HSE gives MgHgZnSe<sub>3</sub> (P6<sub>3</sub>mc) (pressure: 6 GPa) (remark: doubtful: two programs disagree under PBEsol) a lattice parameter c of 20.07 angstrom. GGA-PBEsol predicts that BC2V6 (R-3) has an average DOS within approximately ±0.2 eV of the Fermi level of 0.833 states/eV per atom. LDA (VWN) gives antimony oxybromide (P4/nmm) (biaxially strained by +4.5% in the (001) plane, cell otherwise fixed) an effective mass of electrons of 0.33 m0. mBEEF predicts that HfPd<sub>6</sub>Al (Amm2) (remark: doubtful: it includes the strain energy of another functional's geometry) has a relative energy vs. P4/mmm ordering of 10.66 meV/atom. r²SCAN gives BaOsFeO6 (P-31m) a net magnetization of 0.30 Bohr magnetons per atom. When unstrained TiAl2 (Cmmm) is measured, the volume is 16.09 Å³/atom (diffraction). MACE-MPA-0 (machine-learned potential) gives TiAl2 (I41/amd) (-2.4% biaxial strain in the (100) plane) a volume of 15.4 Å3/atom. r²SCAN predicts that V<sub>2</sub>Pt<sub>6</sub>B (Fm-3m) has a spin polarization ratio near the Fermi energy of 95.61 % and a max. atomic spin moment m<sub>s</sub> of 2.259 μB. As measured, FeF2 (rutile, P42/mnm) has a density of 4.28 g/cm³. GGA-PBEsol predicts that iron(II) fluoride (I4/mmm) has a unit-cell parameter a of 3.538 angstrom, a lattice parameter c of 5.060 angstrom, a density ρ of 4.920 g/cm^3 and a mean nearest-neighbour distance of 2.175 angstrom.